Calculated properties

| Compound | Space group | System | experiment | Functional | Remark | Result |
|---|---|---|---|---|---|---|
| orthorhombic ZnBaTe2O7 | No. 40 | -1% (001) biaxial strain | - | HSE | without LO-TO splitting | ω_max(Γ) 820 1/cm |
| tetragonal Ga4NAs2Sb | No. 121 | at a pressure of 1.5 GPa | - | LDA | - | atomic volume 19.7 Å^3/atom |
| monoclinic CdCu2SiS3Se | No. 8 | - | - | MACE-MPA-0 (machine-learned potential) | - | incompressibility 65 GPa |
| cubic TlAgCsFrCl6 | No. 216 | - | - | PET-MAD-S 1.6 (machine-learned potential) | - | ΔEf -1.53 eV/atom |
| AlS | Pnnm | - | - | GGA-PBEsol | - | lowest zone-center optical phonon frequency (negative if imaginary) 71.39 1/cm; average κL at room temperature 13.35 W/mK; isotropic average of the lattice thermal conductivity tensor at room temperature in the absence of isotopic disorder 13.46 W/mK |
| tetragonal CdHf5 | No. 123 | uniaxial strain ∥ [100]: +2% | - | GGA-PBEsol | - | near-Fermi-level density of states (DOS, window half-width ≈ 0.2 eV) 1.190 states/eV per atom; energy difference ΔE with respect to the unstrained lattice 2.911 meV per atom; σ_uniaxial (tensile > 0) 2.043 GPa |
| tetragonal Zr3Mg | No. 139 | +0.75% (001) biaxial strain | - | r²SCAN | - | lattice constant a 4.471 Å; length of lattice vector c 9.083 Å; theoretical density 5.450 g/cm^3; average nearest-neighbor distance 3.162 Å; shortest Mg–X distance (X in the first shell) 3.162 Å; longest Mg–X distance (X = first-shell neighbor) 3.187 Å |
| RbBaSrO6I | R3 | - | - | CAM-B3LYP | - | computed lowest direct band-gap energy E_dir 7.031 eV |
| tetragonal sodium selenoantimonate | No. 121 | - | - | r²SCAN | - | lowest zone-center optical phonon frequency (negative if imaginary) 35.64 1/cm |
| rhombohedral RhAg2RbF6 | No. 148 | +1.6% (11-20) biaxial strain | - | WC | - | energy difference ΔE with respect to the unstrained lattice 1.170 meV per atom; average of the two in-plane principal stresses (tension taken as positive) 0.671 GPa |
| BaSrHf3Se8 | Cm | - | - | GGA-PBEsol | - | incompressibility 44 GPa |
| monoclinic magnesium metastannate | No. 11 | uniaxial strain ∥ [010]: -0.8% | - | r²SCAN | - | energy difference ΔE with respect to the unstrained lattice 0.588 meV per atom; σ_uniaxial (tensile > 0) -1.809 GPa |
| monoclinic Be3MgO4 | No. 8 | - | - | r²SCAN | - | transverse wave speed cT in a polycrystalline solid 5.538 km s⁻¹; elastic-constant Debye temperature TD 916.4 K |
| monoclinic CuAuRb2Se2 | No. 12 | - | - | r²SCAN+D3(BJ) | - | average high-frequency dielectric constant 4.435; directionally averaged long-wavelength refractive index 2.106 |
| MoOBr2I2 | C2/m | +0.75% biaxial strain in the (001) plane | - | rVV10 | - | computed energy band gap 0.00 eV |
| cubic AlNi2 | No. 227 | - | - | SevenNet-0 (machine-learned potential) | without LO-TO splitting | ω_max(Γ) 392 1/cm |
| rhombohedral In4Au2Cu | No. 166 | - | - | PET-OMat-S (machine-learned potential) | - | GH 13.88 GPa; Young's modulus (Voigt–Reuss–Hill average) 38.84 GPa; elastic stiffness coefficient c11 74.64 GPa; elastic stiffness coefficient c12 62.39 GPa; elastic stiffness coefficient c13 47.41 GPa; elastic stiffness coefficient c33 119.6 GPa |
| tetragonal silver indium sulfide | No. 115 | - | AgInS2 (R-3m): volume = 19.76 Å³/atom (diffraction) | GGA-PBEsol | - | atomic volume 23.8 Å^3/atom |
| trigonal ZnHgBe2Te4 | No. 156 | - | - | B3PW91 | - | computed energy band gap 1.89 eV |
| tetragonal Hg2CdMgTe4 | No. 111 | - | - | HISS | - | conduction-band effective mass 0.10 m₀ |
| cubic VIn3Se4 | No. 217 | - | - | GGA-PBEsol | - | ΔEf -0.41 eV/atom |
| monoclinic AlGaIn2Se4 | No. 5 | +3% (001) biaxial strain | - | r²SCAN | - | atomic volume 28.5 Å^3/atom |
| tetragonal PdPtHf4 | No. 123 | uniaxial strain ∥ [001]: +2.4% | - | PET-OMAD-S (machine-learned potential) | - | lowest zone-center optical phonon frequency (negative if imaginary) 62.00 1/cm |
| tetragonal Ga2Fe2YC | No. 123 | -3% (001) biaxial strain | - | HSE | - | computed energy band gap 0.00 eV |
| monoclinic Al2InAsPSb | No. 5 | - | - | revPBE0 | - | atomic volume 26.0 Å^3/atom |
| SbGaSO6 | P312 | - | - | mTASK | - | computed energy band gap 2.56 eV |
| trigonal Pt2Pd3Mg | No. 164 | in the MgPd3Ag2 lattice | - | HSE | - | lowest zone-center optical phonon frequency (negative if imaginary) 70.47 1/cm |
| tetragonal AlHf2 | No. 140 | - | - | PET-OMat-S (machine-learned potential) | - | lowest zone-center optical phonon frequency (negative if imaginary) 65.86 1/cm |
| Cd3ZnS3Te | P3m1 | -1.5% biaxial strain in the (0001) plane | - | HSE | - | computed energy band gap 0.54 eV |
| monoclinic MnCu2GeSe3Te | No. 8 | - | - | LAK | - | net spin moment 0.62 μ_B/atom |
| rhombohedral PtCoSi4 | No. 166 | - | - | HSEsol+SOC | - | atomic volume 13.7 Å^3/atom |
| rhombohedral AlTi2N | No. 166 | - | - | r²SCAN | - | in-plane ρ0 × λ (⊥ c) 14.97 10⁻¹⁶ Ω m²; ρ0λ along c 14.82 10⁻¹⁶ Ω m²; relative energy vs. the P63/mmc polymorph 67.71 meV per atom |